Calculated properties

| formula | symmetry | case | method | remark | result | experimental value |
|---|---|---|---|---|---|---|
| ZnAl3C3 | R3m | - | PBEsol | doubtful | density of states within about 0.4 eV of the Fermi level 0.387 states/eV per atom | - |
| PtPdSi2 | Pmn21 | (100) surface, 5.3 Å film | PBEsol | - | density of states within about 0.4 eV of the Fermi level 0.435 states/eV per atom | - |
| orthorhombic AgCuAs2Te2 | Pmn21 | - | rev-vdW-DF2 | - | density of states within about 0.4 eV of the Fermi level 0.246 states/eV per atom | - |
| FeIn$_2$S$_4$ | I4$_1$/amd, #141 | - | PW91 | - | density of states within about 0.4 eV of the Fermi level 0.386 states/eV per atom; spin polarisation near the Fermi level -88.60 %; largest spin moment on one atom 3.154 μB | - |
| Si2CGe | P3m1 | - | PBE | - | density of states within about 0.4 eV of the Fermi level 0.168 states/eV per atom | - |
| NbMoS$_4$ | Cm, #8 | Ta$_{\mathrm{Nb}}$ defect, 25% Ta substitution | GFN1-xTB (tight binding) | - | density of states within about 0.4 eV of the Fermi level 0.541 states/eV per atom | - |
| ScFeGe | P31m, #157 | - | r2SCAN | - | density of states within about 0.4 eV of the Fermi level 0.578 states/eV per atom; spin polarisation near the Fermi level -32.88 %; largest spin moment on one atom 2.857 μB | ScFeGe (hexagonal Fe2P-type, P-62m): ordered moment = 0.53 μB (single crystal, for Fe, 4 K, single-crystal neutron diffraction) |
| HfZrSe$_3$Te | P3m1, #156 | neutral Vac$_{\mathrm{Se}}$ defect (site 3 of 3), simulation box of 24 atoms | r2SCAN+D3(BJ) | - | density of states within about 0.4 eV of the Fermi level 0.379 states/eV per atom | - |
| MnZn$_5$O$_6$ | P3m1, #156 | Ga$_{\mathrm{Zn}}$ defect (site 4 of 5), 20% Ga substitution | PBEsol | - | density of states within about 0.4 eV of the Fermi level 0.101 states/eV per atom; spin polarisation near the Fermi level 18.66 %; net spin moment of the cell 5.002 μB; largest spin moment on one atom 4.364 μB | - |
| gray tin (Sn) | - | - | LDA | - | density of states within about 0.4 eV of the Fermi level 0.073 states/eV per atom; shear modulus (Hill average) 24.19 GPa; Young's modulus (Hill average) 61.69 GPa; elastic constant C11 68.84 GPa; elastic constant C12 34.25 GPa; elastic constant C44 30.28 GPa | C11 = 69 GPa (gray tin, 300 K), C12 = 29 GPa (diamond), C44 = 36.2 GPa (gray tin); Sn (I41/amd): shear modulus = 19 GPa (single crystal), Young's modulus = 54.3 GPa (polycrystal, 291 K, cast, static or longitudinal vibrations) |
| TaNb$_3$N$_4$ | Fmm2, #42 | B$_{\mathrm{N}}$ defect (next to 4 Nb and 2 Ta), 8.33% B substitution | PBEsol | - | density of states within about 0.4 eV of the Fermi level 0.275 states/eV per atom | - |
| Zr$_2$Ti$_3$N$_5$ | R$\bar{3}$m, #166 | P$_{\mathrm{N}}$ defect (site 3 of 3), 20% P substitution | PBEsol | - | density of states within about 0.4 eV of the Fermi level 0.443 states/eV per atom | - |